DFT results

Formula, Symmetry, System, Theory, Remark, Result, expt.
B4P2NSb, "P-4m2, no. 115", -, PET-OMat-S (machine-learned potential), -, formation energy 0.09 eV/atom, -
LiSrSb, P4/nmm, -, PET-MAD-S 1.6 (machine-learned potential), -, volume 27.7 Å³/atom, LiSrSb (Pnma): volume 27.29 Å³/atom (diffraction)
CaAgSeI, "R-3m, no. 166", -, r²SCAN+rVV10, -, calculated smallest direct gap 2.012 eV, -
Ge3Te, P4/mmm, -, r2SCAN meta-GGA, -, formation energy 0.29 eV/atom, -
chalcopyrite MgSiP2, "I-42d, no. 122", +1.5% [100]/[001] shear strain, DFT (PBEsol), doubtful, mean electronic relative permittivity 8.895; long-wavelength refractive index (mean over directions) 2.982, "unstrained MgSiP2 (I-42d): electronic permittivity 7.622 (single crystal, along c, ellipsometry)"
CoNiCu, "P4mm, no. 99", -, EAM (force field), -, elastic constant C44 103.8 GPa; Poisson's ratio (Hill average) 0.305; longitudinal speed of sound in a polycrystal 5.316 km/s; transverse speed of sound in a polycrystal 2.813 km/s; elastic Debye temperature 417.7 K, -
Zn4NiAu, "P4/mmm, no. 123", keeping the Pt4NiAu lattice, HSE06 hybrid DFT, -, density of states within about 0.2 eV of the Fermi level 0.267 states/eV per atom, -
KBe2BO3F2, "R32, no. 155", -, HSE06@PBE, -, calculated smallest direct gap 8.034 eV, optical gap 8.45 eV (UV absorption edge)